rev-vdW-DF2 predicts that thorium(IV) nitride (Th₃N₄) (space group R-3m, #166) has a heat of formation of -1.76 eV per atom. Measurements on it find a formation enthalpy of -1290 kJ/mol, or -1.91 eV/atom (298 K, direct measurement of the heat of formation).

PBEsol predicts that bismuth copper oxyselenide (BiCuOSe) (space group P4/nmm, #129) has a heat of formation of -0.69 eV per atom.

r2SCAN+rVV10 gives full-Heusler Ru₂TiGe a heat of formation of -0.78 eV per atom.

revPBE+D3 gives CdI2-type manganese iodide (remark: D3 may have made this false) a heat of formation of -0.56 eV per atom. Experimentally, it has a formation enthalpy of -59.3 kcal/mol, or -0.857 eV/atom (298 K).

PBEsol predicts that cementite-type Pd₃Si has a heat of formation of -0.65 eV per atom. Measurements on it find a formation enthalpy of -253 kJ/mol, or -0.655 eV/atom (298 K).

B3LYP predicts that KAg₂PS₄ (space group I-42m, #121) has a heat of formation of -0.61 eV per atom.

LAK predicts that EuRu4Sb12 (space group Im-3) has a heat of formation of -0.30 eV per atom.

LDA gives orthorhombic cesium lead tribromide (space group Pnma, #62) (remark: it relaxed far from the starting structure) a heat of formation of -1.28 eV per atom.